Simulation summary

When LiGa2BrCl6 (space group No. 9) is calculated with r²SCAN+rVV10, the V/N is 28.6 Å^3/atom.
We ran DFT (r2SCAN) on BaLaMnFeO6 (space group No. 82) and found that its V/N is 12.0 Å^3/atom.
We ran r²SCAN+rVV10 on Cs2AgPdBr5 (space group No. 123) and found that its V/N is 33.4 Å^3/atom.
We ran DFT-PBE on Ca3VN3 (space group No. 63) and found that its V/N is 16.1 Å^3/atom. When Ca3VN3 (Cmcm) is measured, the volume is 16.04 Å³/atom (diffraction).
We ran DFT (r2SCAN) on Ir6Ga2B (space group No. 225) and found that its V/N is 13.7 Å^3/atom.
When Mn4Co4CuSn (space group No. 166) is calculated with DFT-PBE, the V/N is 12.7 Å^3/atom.
When CdCl2 (space group P-3m1) is calculated with HSEsol, the V/N is 26.5 Å^3/atom. When CdCl2 (R-3m) is measured, the volume is 24.94 Å³/atom (diffraction).
When SmTiO3 (space group No. 62) is calculated with DFT (r2SCAN), the V/N is 11.9 Å^3/atom.
We ran r²SCAN+rVV10 on LuAuSe2 (space group No. 14) and found that its V/N is 24.4 Å^3/atom.
We ran DFT (r2SCAN) on Bi2O2Se (bismuth oxyselenide) (space group No. 139) and found that its V/N is 18.6 Å^3/atom. Measurements on it find a volume of 18.49 Å³/atom (diffraction).
We ran DFT (r2SCAN) on Ag2ReCl6 (silver hexachlororhenate) (space group No. 225) and found that its V/N is 23.4 Å^3/atom. As measured, Ag2ReCl6 (R-3) has a volume of 23.19 Å³/atom (293 K, diffraction).
We ran DFT (r2SCAN) on Hf3GeC2 (space group No. 194) and found that its V/N is 14.7 Å^3/atom.
We ran r²SCAN+rVV10 on ordered K0.5Na0.5CuO2 (space group No. 11) and found that its V/N is 14.7 Å^3/atom.
When LiNiRuF6 (space group No. 149) is calculated with r²SCAN+rVV10, the V/N is 10.5 Å^3/atom.
When pyrite-type platinum diphosphide (space group No. 205) is calculated with DFT-PBE, the V/N is 15.9 Å^3/atom. In the lab, it shows a volume of 15.40 Å³/atom (diffraction).
When RbNa2VO4 (space group No. 121) is calculated with DFT (r2SCAN), the V/N is 15.6 Å^3/atom.
We ran DFT (r2SCAN) on Li4Cr5O10 (space group R-3m) and found that its V/N is 9.1 Å^3/atom.
We ran DFT-PBE on OsAlSi (space group No. 198) (spin polarization neglected) and found that its V/N is 16.6 Å^3/atom.
When LaRh2Ga (space group No. 194) is calculated with DFT (r2SCAN), the V/N is 19.5 Å^3/atom.
We ran hybrid DFT (HSE06) on NiO (nickel(II) oxide) (space group No. 194) and found that its V/N is 9.2 Å^3/atom. In the lab, NiO (Fm-3m) shows a volume of 9.08 Å³/atom (diffraction).
When TbAg2In (space group Fm-3m) is calculated with DFT-PBE, the V/N is 21.6 Å^3/atom. In the lab, it shows a volume of 20.50 Å³/atom (diffraction).
When CsCoCl4 (space group No. 15) is calculated with r²SCAN+rVV10, the V/N is 25.9 Å^3/atom.
We ran DFT-PBEsol on NaCu3S2 (space group No. 111) and found that its V/N is 20.4 Å^3/atom.
When Ti2ZnN (space group No. 194) is calculated with DFT (r2SCAN), the V/N is 13.0 Å^3/atom.